Computed values

Crystal; Space group; System; Method; Atomic volume [A^3/atom]; measured
AgAuSn4; P4/mmm, No. 123; -; PET-OMat-S (machine-learned potential); 26.1; -
Ga2O3; P63/mmc; -; PET-OMAD-S (machine-learned potential); 10.3; Ga2O3 (C2/m): volume = 10.44 Å³/atom (273 K, diffraction)
Ag2HgSiS2Se2; Fmm2, No. 42; -; WC; 23.8; -
Mg5ZnS2Se2Te2; P1, No. 1; -; vdW-DF3-opt1; 26.3; -
BaPdSb; P-6m2, No. 187; -; DFT-HSE06; 30.2; -
Ta4WN5; P-6m2; -; OFR2; 10.6; -
AuZnAl4; I41/amd; -; DFT (LDA); 17.2; -
CuSnS3; R-3; -1.5% uniaxial strain along [0001]; HSE06+D3(BJ); 19.6; -
GeSbTe3; P21/m, No. 11; -; rVV10; 31.9; -
KCl3; R-3m; -; DFT-HSE06; 39.9; -
BaAgZn2; R-3m, No. 166; -; DFT-PBEsol; 24.6; -
Cs2TaBiO6; Fm-3m, No. 225; -; DFT-r2SCAN; 15.0; -
YP2; P6/mmm; -; DFT-PBEsol; 18.1; -
LaMgGa2Al; I-4m2, No. 119; -; r²SCAN+D3(BJ); 21.0; -
La2O; P63mc, No. 186; -; DFT-PBEsol; 24.5; -
K2Na2OSe; P4mm, No. 99; -0.8% equibiaxial strain in (100); DFT-r2SCAN; 22.1; -